Formula, Space group, System, experimental value, Theory, Volume [Å³/atom]
N₆Ta₃Ti₂W, P3, -, -, DFT (LDA), 10.6
SeTeZn₂, P3m1, +2% uniaxial strain parallel to [0001], -, DFT-PBE, 26.9
2H-tungsten disulfide, P6₃/mmc, -0.75% uniaxial strain parallel to [112̄0], unstrained WS2 (P63/mmc): volume = 17.68 Å³/atom (diffraction), r2SCAN+D3(BJ), 17.9
lutetium niobate, P4̄m2, pressure: 5 GPa, -, PET-OMat-S (machine-learned potential), 11.1
GaLiO₆Zr₂, P4/mmm, -, -, SevenNet-0 (machine-learned potential), 13.9
As₄B₃Ga, R3m, -, -, DFT-PBEsol, 16.0
C₅Mo₂W₃, Cm, +1.5% (100) biaxial strain, -, SevenNet-0 (machine-learned potential), 10.7
HfVO4, Cmmm, +1.5% biaxial strain in the (001) plane, -, DFT-PBEsol, 11.2
BaPbNb2O6, P4/mmm, P4/mmm order with 33% unlike pairs, -, SevenNet-0 (machine-learned potential), 14.1
Ni3PdSi4, Pm, +2.4% uniaxial strain along [010], -, rSCAN, 12.7
NiSi2, Fm-3m, -1.5% biaxial strain in the (001) plane, unstrained NiSi2 (Fm-3m): volume = 13.17 Å³/atom (diffraction), PET-MAD-S 1.6 (machine-learned potential), 12.7
C₄Ta₂TiV, P2/m, +3% (001) biaxial strain, -, DFT-PBEsol, 10.6